Simulation summary

Q: What does DFT (PBEsol) give for Bi substituting for Sn (site 1 of 2) in MgGeSn2O6 in R3 (1 in 8)?
A: The total magnetization of the cell is 0.999 μ_B and the largest single-site spin moment (m_max) is 0.099 μ_B.

Q: What does MS1 give for tetragonal HgZn₂Te₃ in I4̄m2, no. 119?
A: The orientationally averaged effective hole mass (harmonic average) is 0.107 m0.

Q: What does DFT (PBEsol) give for a neutral indium-on-copper antisite (site 1 of 2) in hexagonal ordered Cu₃In₀.₅Ga₀.₅ in P6̄m2, no. 187 (24-site supercell)?
A: The density of states N(E) averaged over approximately EF ± 0.4 eV is 0.297 states/eV per atom.

Task: estimate the r²SCAN+D3(BJ) result for monoclinic ordered Al₀.₇₅Ga₀.₂₅GeSe in Pm, no. 6.
Answer: incompressibility 37 GPa

Q: What does r²SCAN+rVV10 give for Au substituting for V in V2GaC in P63/mmc (1 in 16)?
A: The density of states N(E) averaged over approximately EF ± 0.4 eV is 0.584 states/eV per atom.

Task: estimate the AM05 result for L12-ordered Fe₃Pt.
Answer: density of states N(E) averaged over approximately EF ± 0.4 eV 1.159 states/eV per atom, spin polarisation in the vicinity of the Fermi level -50.97 % and largest single-site spin moment (m_max) 2.697 μ_B
Measurements on Fe3Pt (Pm-3m) find an ordered moment of 2.7 μB (Cu3Au type, for Fe, 4.2 K, atomically ordered).

Task: estimate the DFT (PBEsol) result for hexagonal ordered Mo₀.₅W₀.₅Pt₂ in P6/mmm, no. 191.
Answer: atomic volume 15.1 Å3/atom

Q: What does mBEEF give for Hg substituting for In (site 1 of 2) in PtPd12In3 in P4/mmm (1 in 6)?
A: The ΔE_sub is 1.48 eV.

Task: estimate the HSE06+D3 result for a sheet of PdPS in Pbcn (1 layer).
Answer: calculated VBM–CBM gap 2.27 eV
Experimentally, bulk PdPS (Pbcn) has an optical gap of 1.38 eV (single crystal, 298 K, optical transmission).

Q: What does vdW-DF-cx give for hexagonal ScSe in P6₃/mmc, no. 194?
A: The atomic volume is 20.1 Å3/atom.
Experimentally, ScSe (Fm-3m) has a volume of 20.09 Å³/atom (diffraction).

Task: estimate the DFT (PBEsol) result for the (10-10) surface of Sc4PdNi2Zn in R-3m (5.2 Å film).
Answer: density of states N(E) averaged over approximately EF ± 0.2 eV 0.901 states/eV per atom

Task: estimate the WC result for trigonal Al₄GaB₇P₁₂ in P3m1, no. 156 (intermediate pair) (remark: doubtful: it includes the strain energy of another functional's geometry).
Answer: pair association energy (negative favors association) -0.581 eV